SCAN run on argutite (GeO₂) finished: cell volume per atom = 9.4 Å3/atom; vs lab value: volume = 9.26 Å³/atom (diffraction)
PET-OMat-S (machine-learned potential) run on Bi1 In2 Te1 in #123 finished: formation energy per atom = -0.13 eV/atom
PET-OMAD-S (machine-learned potential) run on Ba1 Pt2 Sn6 Sr1 in #38 finished: cell volume per atom = 26.1 Å3/atom
MACE-MPA-0 (machine-learned potential) run on Co1 Pt5 in #123 finished: cell volume per atom = 15.0 Å3/atom
PET-MAD-S 1.6 (machine-learned potential) run on TiPt8 in I4/mmm, -3% uniaxial strain along [110], other dimensions held finished: strain energy per atom = 14.92 meV atom⁻¹, uniaxial stress (tension positive) = -10.71 GPa
MACE-MPA-0 (machine-learned potential) run on Hf1 O3 Zn1 in #167 finished: bulk modulus K = 187 GPa
HSE06+D3 run on C3H3N7O3 in P-1, -0.8% biaxial strain in the (100) plane finished: electron effective mass = 7.81 m0
PBE0 run on Ag2 Ba1 Mg1 O8 V2 in #147, -1.6% strain applied along the [0001] axis finished: calculated direct band gap = 5.436 eV
SevenNet-0 (machine-learned potential) run on PuGa in I4/mmm (remark: doubtful) finished: cell volume per atom = 22.7 Å3/atom
PBEsol run on AuZnInSe3 in Cc, P1 order with 71% unlike pairs finished: cell volume per atom = 25.4 Å3/atom
SCAN run on Ba1 O3 Si1 in #166, under biaxial strain of +1.5% in the (0001) plane, other dimensions fixed finished: harmonic mean of the directional hole effective masses = 1.867 m0
HSE06 run on Ag1 In2 Na1 Te4 in #82, at the lattice parameters of AgCuIn₂Te₄ finished: calculated direct band gap = 1.813 eV
PBEsol run on Al1 Hf1 N4 Ti2 in #10 finished: calculated band gap = 0.00 eV
r²SCAN+rVV10 run on O12 Pd2 Se1 Sr2 Te1 in #5 finished: cell volume per atom = 13.4 Å3/atom
r2SCAN run on Ru2NiCu5 in P3m1 finished: electronic density of states near the Fermi level (within about 0.2 eV) = 0.767 states/eV per atom
PBEsol run on Ti3Nb3Pt2 in Pmm2 (remark: without LO-TO splitting) finished: highest-frequency Γ mode without LO–TO splitting = 337 1/cm